[AM05] Mo1 Ru1 Ta1 W1 (F4̄3m, #216), +3% biaxial strain in the (001) plane: V/N = 15.9 Å3/atom
[PET-OMAD-S (machine-learned potential)] Al1 As1 Ga1 P1 (R3m, #160), +1% biaxial strain in the (11-20) plane: V/N = 21.8 Å3/atom
[PW91] Hf1 Se4 Zr1 (P4̄m2, #115): V/N = 24.1 Å3/atom
[MACE-MPA-0 (machine-learned potential)] Au1 Mn1 (Pm3̄m, #221) (remark: not the ground state): V/N = 16.6 Å3/atom
[r²SCAN] Al3 As2 Sb1 (P3m1, #156): V/N = 25.0 Å3/atom
[Stillinger-Weber (force field)] Cd2 Hg2 S1 Te3 (Pm, #6), -2.4% biaxial strain in the (100) plane: V/N = 30.7 Å3/atom
[LDA] C1 N2 Ta6 (P312, #149), +1.2% uniaxial strain along [0001]: V/N = 13.1 Å3/atom
[PBE] B2AlP2As (P3m1), +2.4% uniaxial strain along [0001]: V/N = 15.6 Å3/atom
[PBEsol] Hf2 O8 Si1 Sn1 (I4̄m2, #119): V/N = 11.9 Å3/atom
[PBE+D3(BJ)] NiSbTe4 (P2/m), -0.8% uniaxial strain along [100]: V/N = 25.8 Å3/atom
[MACE-MPA-0 (machine-learned potential)] Al2 O6 Sn1 Sr1 (P4/mmm, #123): V/N = 10.9 Å3/atom
[r²SCAN] Mg1 S1 Se3 Zn3 (Pm, #6), -1% biaxial strain in the (001) plane: V/N = 22.5 Å3/atom
[PBE] Cr1 Mo1 N2 (P3̄m1, #164) (remark: doubtful): V/N = 9.1 Å3/atom
[MACE-MPA-0 (machine-learned potential)] Hg2BiBr (R-3m): V/N = 30.8 Å3/atom
[MACE-MPA-0 (machine-learned potential)] K1 Rb1 S3 (Cmc2₁, #36): V/N = 30.6 Å3/atom
[PET-OMat-S (machine-learned potential)] Ge2N2O (Cmc21), +1.2% uniaxial strain along [001]: V/N = 14.4 Å3/atom; vs measured: unstrained Ge2N2O (Cmc21): volume = 13.68 Å³/atom (diffraction)
[Stillinger-Weber (force field)] HgZn3S4 (P-4m2), +2.4% biaxial strain in the (001) plane: V/N = 21.4 Å3/atom
[PBEsol] stannite-type Cu₂ZnGeTe₄: V/N = 26.6 Å3/atom
[PET-OMat-S (machine-learned potential)] Cr3Re (P4/mmm): V/N = 12.6 Å3/atom
[LDA] Ga1 N3 Sc1 Y1 (I4mm, #107): V/N = 11.7 Å3/atom
[SevenNet-l3i5 (machine-learned potential)] Sr2PbGeO6 (Fm-3m): V/N = 13.5 Å3/atom
[MACE-MPA-0 (machine-learned potential)] Co3 Mn3 Ni4 (P4mm, #99): V/N = 11.5 Å3/atom
[PBE] LaNi9Si4 (I4/mcm): V/N = 12.6 Å3/atom; vs measured: volume = 12.71 Å³/atom (diffraction)
[PBE] In2AlPAs2 (Cm): V/N = 26.3 Å3/atom
[r²SCAN] Ta3TiSi8 (C222), +1.2% uniaxial strain along [010]: V/N = 14.4 Å3/atom
[PBEsol] magnesium fluoride (Imma, #74): V/N = 18.1 Å3/atom; vs measured: MgF2 (P42/mnm): volume = 10.88 Å³/atom (diffraction)
[MACE-MPA-0 (machine-learned potential)] MgCu2-type lanthanum dialuminide: V/N = 22.4 Å3/atom
[PBE+D3(BJ)] AlTaTe4 (P-6m2): V/N = 25.8 Å3/atom
[r²SCAN] hcp Co (P63/mmc): V/N = 10.6 Å3/atom; vs measured: volume = 11.08 Å³/atom (diffraction)
[PBEsol] Na3Li3CdBr8 (C2/m), +0.75% biaxial strain in the (100) plane: V/N = 24.9 Å3/atom
[PBEsol] C1 Si1 V1 Zr1 (R3m, #160): V/N = 13.5 Å3/atom
[r²SCAN] In1 N4 Sc3 (I4/mmm, #139): V/N = 11.8 Å3/atom